[PBEsol] In3GaSeS3 in Pm (remark: doubtful: it relaxed to a cell whose proportions differ from the given one's by over 8%): cell volume per atom = 23 Å³ per atom
[PBEsol] Al4GaP5 in No. 82: static k value = 11
[r2SCAN+D3(BJ)-ATM] As5In4Y in No. 119: cell volume per atom = 29 Å³ per atom
[r2SCAN] 2H-AlN, shear strain of +1.5% between the [0001] and [1-100] directions: lowest zone-center optical phonon frequency (negative if imaginary) = 249.7 cm⁻¹, direction-averaged lattice contribution to the thermal conductivity at 300 K = 334.1 W m⁻¹ K⁻¹, lattice thermal conductivity κ⊥ (normal to c) at 300 K = 348.0 W m⁻¹ K⁻¹, c-axis phonon thermal conductivity κph at T = 300 K = 306.3 W m⁻¹ K⁻¹, isotropic average of the lattice thermal conductivity tensor at 300 K in the absence of isotopic disorder = 334.5 W m⁻¹ K⁻¹ [experimental value: unstrained AlN (P63mc): thermal conductivity = 285 W/(m K) (295 K), thermal conductivity = 180 W/(m K) (ceramic, sintered); unstrained AlN (wurtzite, P63mc): thermal conductivity = 2.5 W/(cm K) (single crystal, 300 K)]
[PBEsol] K4Sr4AsPBi2 in I4mm: cell volume per atom = 40 Å³ per atom
[revPBE0] CaMg2Sb2 in No. 164, +0.5% [11-20] uniaxial strain: theoretical minimum direct energy gap = 2.684 eV
[HSE06] monoclinic Ba2BiO6Ta, biaxially strained by +2% in the (100) plane: theoretical minimum direct energy gap = 3.532 eV [experimental value: Ba2BiO6Ta (R-3): band gap = 3.2 eV (film, 40 nm, optical absorption)]
[OFR2] Mg2N2Sr in No. 164, +1.5% [1-100] uniaxial strain: E_strained − E_unstrained = 1.545 meV/atom, uniaxial tensile stress (negative in compression) = 2.490 GPa
[SG4] CCdTi2 MAX phase: formation energy = -0.6 eV atom⁻¹
[PBEsol] AuCsHgTe2 in No. 67 (remark: doubtful): average ε∞ = 8.011, n_avg (long-wavelength limit, mean over directions) = 2.830
[PET-OMat-S (machine-learned potential)] HfMoS8Sn2 in No. 12, biaxially strained by +0.75% in the (010) plane: E_strained − E_unstrained = 0.720 meV/atom, mean in-plane stress σ∥ (positive = tensile) = 0.611 GPa
[PBEsol] BaGaGeZn2 in No. 119: formation energy = -0.4 eV atom⁻¹
[G0W0+BSE] orthorhombic BeSiN2 in Pna21: refractive index at 589 nm including excitonic effects = 2.116
[LDA] AgAlS2 in Pna21: theoretical Eg = 1.9 eV [experimental value: AgAlS2 (chalcopyrite, I-42d): band gap = 3.13 eV]
[PBEsol] Cs2CaZn2Se3S in Cm: B0 = 28 GPa
[HSE06] TaW in Fd-3m: density of states within about 0.2 eV of the Fermi energy = 0.608 states/eV per atom, mean carrier speed at the Fermi energy = 7.961 10⁵ m/s
[PBEsol] LiMgRbTe2 in No. 119: ΘD (elastic) = 170.7 K
[MACE-MPA-0 (machine-learned potential)] GaRhSr in No. 129: B0 = 30 GPa
[LDA] CdInSbS in R3m (remark: doubtful: it includes the strain energy of another functional's geometry): formation energy = -0.3 eV atom⁻¹
[HLE17] HgMgS2 in No. 166: me* = 0.29 m₀
[LDA] PPd2 in No. 225, lattice parameters set to Cu2P values (remark: without LO-TO splitting): highest optical phonon frequency at Γ = 381 cm⁻¹
[r2SCAN] Al2NiPt in No. 119: ab-plane ρ × λ = 11.59 10⁻¹⁶ Ω m², ρλ along the c-axis = 20.26 10⁻¹⁶ Ω m², energy relative to the Fm-3m phase = 46.58 meV/atom
[WC] Ni6SnSb in P-6m2: density of states within about 0.4 eV of the Fermi energy = 0.782 states/eV per atom
[r2SCAN] Te4W3 in No. 176, -3% [1-100] uniaxial strain (remark: without LO-TO splitting): highest optical phonon frequency at Γ = 209 cm⁻¹
[PBEsol] PtCo2Pd in P4mm: cell volume per atom = 13 Å³ per atom
[SevenNet-l3i5 (machine-learned potential)] Au3Ta in No. 139: formation energy = 0.1 eV atom⁻¹
[PBEsol] BaN2 in No. 15: electron-phonon resistivity at 300 K = 14 micro-ohm cm
[PBEsol] Al3Si2Y3Zn in No. 189: electron-phonon resistivity at 300 K = 48 micro-ohm cm
[PET-MAD-S 1.6 (machine-learned potential)] Sc4As3Te in Cmmm: polycrystalline shear modulus in the Voigt-Reuss-Hill approximation = 55.21 GPa, VRH-averaged elastic modulus E = 134.4 GPa, νH = 0.217, longitudinal wave velocity of the polycrystalline aggregate = 5.481 km/s, transverse acoustic velocity vT in polycrystalline form = 3.293 km/s, ΘD (elastic) = 388.8 K
[r2SCAN] InIr2Ti in No. 139, lattice parameters set to HfIr2In values: electron-phonon resistivity at 300 K = 18 micro-ohm cm
[HSE06] CaMgSSe in No. 38, -2.4% [010] uniaxial strain (remark: without LO-TO splitting): highest optical phonon frequency at Γ = 360 cm⁻¹
[HISS] F in No. 69, pressurized to 2 GPa: theoretical minimum direct energy gap = 6.795 eV